Simulation summary

With HSE06, we obtain for SnO₂ (tin(IV) oxide) in P6₂22 a calculated band gap of 3.70 eV. In the lab, SnO2 (phase not stated) shows a band gap of 3.5 eV (before swift heavy ion irradiation). With PBEsol, we obtain for TaN (tantalum(III) nitride) in P6₃mc a lattice constant a of 3.120 Å, a lattice constant c of 6.048 Å, a density of 12.70 g/cm³, a mean distance to the nearest neighbour of 1.962 Å and a shortest distance from Ta to another atom of 1.962 Å. Measurements on TaN (phase not stated) find a density of 13.7 g/cm³. Calculations on TiAl3-type VPd₃ ((001)-plane biaxial strain: -2.4%) with PBEsol yield a strain normal to the (001) plane of 2.972 %. With PW91, we obtain for BiFe₂SbO₆ in Cm a calculated band gap of 0.00 eV. Calculations on Ba₃ZrSn₂O₉ in P4/mmm with PBEsol yield a density of 6.831 g/cm³, a mean distance to the nearest neighbour of 2.241 Å, a lattice constant a of 4.163 Å, a lattice constant c of 12.41 Å and a mean distance from the Sn site to its 6 nearest neighbours of 2.073 Å. Calculations on Zn2SbBr in P3m1 with PBE+D3(BJ) yield a lowest optical phonon at the zone centre (negative if imaginary) of 19.33 cm⁻¹. Calculations on Pb6SeS2Te3 in P31m with PBE (remark: doubtful) yield an electron effective mass of 0.21 electron masses. With PBE, we obtain for NaNiS₂ in C2/c a density of states within about 0.2 eV of the Fermi level of 0.608 states/eV per atom. With PET-OMAD-S (machine-learned potential), we obtain for SrBi in Cmcm (at 6 GPa) a volume of 30.9 Å³ per atom. Calculations on alpha-quartz GeO2 in P3221 with PBEsol yield a volume of 13.6 Å³ per atom. Measurements on it find a volume of 13.54 Å³/atom (298 K, diffraction). Calculations on PdPt₃GeSi₃ in Pm (cell parameters taken from PdNi₃GeSi₃) with LAK yield a density of states within about 0.2 eV of the Fermi level of 0.204 states/eV per atom. With PBE, we obtain for CuBiO2 in P3m1 (remark: doubtful) a mean electronic relative permittivity of 8.090 and a long-wavelength refractive index (mean over directions) of 2.844. Calculations on Sr2TiSnO6 in P4/mmm with PBE yield a lattice constant a of 4.031 Å, a lattice constant c of 8.024 Å, a density of 5.576 g/cm³ and a mean distance to the nearest neighbour of 2.144 Å. Calculations on In₂GaSeS₃ in P3m1 (under 6 GPa) with r2SCAN+rVV10 yield a calculated band gap of 0.00 eV. Calculations on Au (gold) ((001)-plane biaxial strain: +0.8%) with PET-OMAD-S (machine-learned potential) yield an energy relative to the unstrained cell of 0.348 meV/atom and a mean in-plane stress, positive in tension of 0.417 GPa. With PBEsol, we obtain for PbSb₂Te₄ in I4̄m2 (under 3 GPa) a lattice constant a of 6.040 Å, a lattice constant c of 11.99 Å, a density of 7.295 g/cm³, a mean distance to the nearest neighbour of 2.982 Å and a mean distance from the Sb site to its 6 nearest neighbours of 3.012 Å. With LDA, we obtain for NbTi3O8 in Pmm2 (remark: doubtful: it includes the strain energy of another functional's geometry) a formation energy of -3.16 eV per atom. Calculations on W₅Co in Cmmm (under 2.5 GPa) with PBEsol yield a longest distance from W to its first shell of neighbours of 3.158 Å and a change in volume of -0.817 %. Calculations on ordered Si₀.₅Ge₀.₅ in Pmma (-0.8% uniaxial deformation along [001]) with Tersoff (force field) yield a volume of 21.2 Å³ per atom. With PBE, we obtain for NaScMn4As4 in C2/m (+2% biaxial strain in the (010) plane, other dimensions held) a calculated band gap of 0.00 eV. With PBE, we obtain for GeTeO₄ in Cmmm a calculated smallest direct gap of 1.569 eV. Calculations on ordered In₀.₅Ga₀.₅N in P3m1 with r2SCAN yield a volume of 13.6 Å³ per atom. Calculations on MoRh in R-3m with PBE yield a resistivity times mean free path, ρλ (in the basal plane) of 4.494 10⁻¹⁶ Ω m² and a resistivity times mean free path, ρλ (along c) of 7.004 10⁻¹⁶ Ω m². Calculations on ordered In₀.₅Ga₀.₅P₀.₅Sb₀.₅ in Ima2 with PBE yield a density of 4.978 g/cm³, a mean distance to the nearest neighbour of 2.556 Å, a lattice constant a of 8.577 Å, a lattice constant b of 8.602 Å and a lattice constant c of 12.20 Å.